Computed values

formula	space group	system	observed	theory	remark	result
Li₃RuO₄	P2/c, #13	-	-	PBE	-	calculated band gap 0.83 eV
LiMgNb2B6	R3m	no spin	-	r²SCAN	-	volume 10.5 Å³/atom
Fe₈Ge₃O₁₆	P1, #1	-	-	r²SCAN+U	-	volume 10.8 Å³/atom
Li₅SrBeN₃	C2/m, #12	-	-	r²SCAN	-	density 2.68 g/cm³; energy above competing phases 102 meV/atom; cohesive energy 3.36 eV/atom
KAuS	Cmcm	-	-	DD-r²SCANH with spin-orbit coupling	-	excess of the least direct gap over the band gap by DD-r2SCANH 0.22 eV
Cs₂Rb₂BeP₂	R3̄m, #166	-	-	HSE06	-	calculated band gap 1.86 eV
Ca₃NiO₄	Pm3̄m, #221	-	-	PBE	-	net moment 0.00 μB/atom
LiCeCuP2	P3m1	-	-	r²SCAN	-	density 4.99 g/cm³; energy above competing phases 32 meV/atom; cohesive energy 4.23 eV/atom
PtXeF₆	P1̄, #2	-	-	r²SCAN	-	volume 18.5 Å³/atom
LaCuP	I4₁md, #109	-	-	the learned potential PET-MAD, at its own relaxed structure and not DFT's	-	volume, as a learned potential alone relaxes it 19.95 Å³ per atom; formation energy, as a learned potential alone relaxes it -1.113 eV per atom; energy above rivals, as a learned potential alone relaxes it 97 meV per atom
Al₃O₃N	R3̄m, #166	-	Al3O3N (cubic, Fd-3m): density = 3.78 g/cm³ (calculated from lattice parameter)	PBE	-	density 3.63 g/cm³; energy above competing phases 48 meV/atom; cohesive energy 6.04 eV/atom
LaBiOS₂	P4/nmm, #129	-	-	r²SCANh	-	energy of formation -1.96 eV/atom
BiPa₄Te₃	Im3̄m, #229	-	-	PBEsol	the magnetic order is undecided	largest atomic moment 0.41 μB; magnetisation 0.12 T; size of the spin polarisation at Fermi level 35 %; lead of parallel spins over the best other order 2 meV per magnetic atom
GdIrGe	Pnma, #62	-	-	r²SCAN	-	density 12.27 g/cm³; energy above competing phases -22 meV/atom; cohesive energy 5.95 eV/atom; states at Fermi level 0.39 per eV per atom
chalcopyrite magnesium silicon phosphide	-	-	band gap = 2.34 eV (chalcopyrite, UV-vis-NIR transmittance), density = 2.29 g/cm³ (chalcopyrite, from lattice constants)	HSE06	-	calculated least direct gap 1.99 eV; density 2.28 g/cm³; energy above competing phases -68 meV/atom
InSnTe	R3̄m, #166	-	-	r²SCAN	-	volume 37.1 Å³/atom
In₂Te₃ (indium(III) telluride)	Cc, #9	-	In2Te3 (F-43m): band gap = 1.04 eV (298 K, indirect)	HSEsol	-	calculated band gap 1.30 eV
ThTi₂N₄	P2/c, #13	-	-	r²SCAN	-	volume 13.3 Å³/atom
CsTaF₆ (cesium hexafluorotantalate)	P3m1, #156	-	-	PBE0	-	net moment 0.00 μB/atom
Ra2AcNbO6	C2/m	-	-	HSE06	-	calculated band gap 4.51 eV
Li3B2Cl9	P-1	-	-	r²SCAN	-	volume 23.3 Å³/atom
Hf₂(CN₂)N₂	Immm, #71	-	-	r²SCAN	-	net moment 0.00 μB/atom
CaMn₂	P6₃/mmc, #194	-	-	r²SCAN	-	net moment 0.00 μB/atom
KSeH	P2₁/m, #11	-	-	r²SCAN	-	density 2.56 g/cm³; energy above competing phases -72 meV/atom; cohesive energy 2.73 eV/atom